crystal & symmetry & system & lab value & method & remark & result \\
\hline
In$_2$Pd$_2$Zn & - & slab cut parallel to the (100) plane, about 10 Å thick, orientation given in the ordered crystal's axes, with thallium in place of the outermost indium & - & r2SCAN & - & density of states within about 0.2 eV of the Fermi energy 0.402 states/eV per atom \\
CaZn2Al2 & P4/nmm & (110) surface, 6.2 Å film & - & LDA & doubtful & density of states within about 0.2 eV of the Fermi energy 0.541 states/eV per atom \\
Ni6BSi2 & P31m & neutral Ni vacancy (12-fold site), 27-atom cell, from the pure elements & - & r2SCAN+rVV10 & - & E$_f$ 1.58 eV \\
(110)-oriented Bi$_2$Br$_7$Rb surface & P$\bar{1}$ & thickness t = 12.7 Å & - & r2SCAN & doubtful: it includes the strain energy of another functional's geometry & surface energy γ 0.19 J/m² \\
IrLa$_3$Ni$_2$Zn$_3$ & P$\bar{6}$2m & - & - & PBEsol & without LO-TO splitting & highest-frequency Γ mode without LO–TO splitting 182 1/cm \\
GaTi$_3$Zn$_2$ & C2/m & Al on the Ga site, 1/6 substitution & - & r2SCAN & - & substitutional energy 0.30 eV \\
Au$_4$Ca$_3$Sn & R$\bar{3}$m & Pt on the Au site (14-fold site), 1/16 substitution & - & PET-OMat-S (machine-learned potential) & - & substitutional energy -0.04 eV \\
CoMnRhSi & F$\bar{4}$3m & Ga on the Co site, 1/8 substitution & - & r2SCAN & - & density of states within about 0.4 eV of the Fermi energy 0.251 states/eV per atom; spin polarization near the Fermi level 73.36 %; cell spin magnetic moment 40 μB; maximum atom-resolved spin moment 3.578 μB \\
Al$_3$Fe$_2$NiU$_3$ & P$\bar{6}$2m & Cd on the Al site, 1/9 substitution & - & LDA & - & density of states within about 0.4 eV of the Fermi energy 1.758 states/eV per atom; spin polarization near the Fermi level 33.02 %; cell spin magnetic moment 8.222 μB; maximum atom-resolved spin moment 1.131 μB \\
(100)-oriented Al$_2$LaSc$_2$ surface & P4/mbm & thickness t = 12.8 Å & - & GAM & doubtful: it includes the strain energy of another functional's geometry & surface energy γ 1.71 J/m² \\
Al$_2$AsIn$_3$Sb$_4$ & C2 & neutral interstitial Al, supercell size: 30 atoms & - & r2SCAN+SOC & - & theoretical largest energy gap near the Fermi level 0.512 eV; theoretical electronic gap between occupied and empty levels 0.000 eV \\
GePbSi$_2$Y$_3$ & P$\bar{1}$ & - & - & r2SCAN & - & E$_{form}$ -0.71 eV atom⁻¹ \\
(100)-oriented GaSrZn surface & Imm2 & thickness t = 9.2 Å & - & r2SCAN+SOC & - & workfunction 3.36 eV \\
monoclinic Cu2SiS3 & Cc & (010) surface, 11.0 Å film & bulk Cu2SiS3 (Cc): band gap 2.56 eV (powder) & HSE06 & - & theoretical direct gap E$_g$,dir 2.107 eV \\
ordered Sn$_{0.5}$Ge$_{0.5}$O$_2$ & Cmmm & As on the O site (next to 2 Ge and 1 Sn), 1/16 substitution & - & EV93 & - & theoretical electronic gap between occupied and empty levels 0.000 eV \\
B$_2$CrW & I4$_1$md & - & - & HSE06 & - & density of states within about 0.2 eV of the Fermi energy 0.293 states/eV per atom \\